When monoclinic ordered Na0.5Li0.5BO2 [Pc, #7] is calculated with DFT (PBEsol), the conduction-band effective mass is 0.57 m_e. When tetragonal InGaTe5 (100) [I-4, #82] (film thickness 11.9 Å) is calculated with HSE06@PBE, the E_vac − E_CBM is 4.13 eV. We ran DFT (PBE) on monoclinic Li3Al2GaO6 (010) [C2/m, #12] (film thickness 12.8 Å) (remark: doubtful: it includes the strain energy of another functional's geometry) and found that its surface energy per unit area is 1.90 J/m^2. When a neutral N vacancy (next to 6 W) in W2MoN3 [P-6m2] (24-atom cell) is calculated with DFT (PBEsol), the electronic DOS in a window of about ±0.4 eV centered on the Fermi energy is 0.487 states/eV per atom. We ran DFT (PBE) on rhombohedral IrCuAl4 [R-3m, #166] and found that its cell length a is 4.131 Å, its c-axis length is 20.36 Å, its calculated density is 6.021 g/cm³, its nearest-neighbor distance averaged over all atoms is 2.530 Å and its minimum atomic pair distance r_min is 2.530 Å. We ran DFT (PBEsol) on rhombohedral ordered Cd0.5Hg0.5ZrS3 [R32, #155] and found that its ΔEf is -0.98 eV atom⁻¹. When rutile TiO2 (100) (film thickness 11.5 Å) is calculated with HSE06 hybrid DFT, the VBM depth below vacuum is 8.67 eV. As measured, TiO2 (P42/mnm) has an ionisation energy of 7.36 eV (single crystal, (001) face, photoelectron spectroscopy). We ran DFT-LDA on a (101) film of GeO2 (about 7 Å thick, with Se for the outermost O) and found that its E_vac − E_CBM is 4.82 eV.